At the PBEsol level, the (110) surface of tetragonal WSi2 (I4/mmm) (9.1 Å film) shows a work function φ of 4.43 eV. Experimentally, WSi2 (I4/mmm) has a work function of 4.7 eV (approximate mid-value of reported values).
At the PBE0@PBE level, the (10-10) surface of wurtzite GaAs (P63mc) (10.5 Å film) shows a theoretical electronic band gap of 2.19 eV. Measurements on bulk GaAs (phase not stated) find a band gap of 1.43 eV (E0 gap).
At the PBEsol level, wurtzite magnesia shows a volume per atom of 11.9 Å³ per atom. In experiments on MgO (Fm-3m), the volume is 9.44 Å³/atom (diffraction).
According to PET-OMAD-S+D3(BJ) (machine-learned potential), W<sub>2</sub>MoS<sub>3</sub>Se<sub>3</sub> (#8) has a volume per atom of 17.7 Å³ per atom.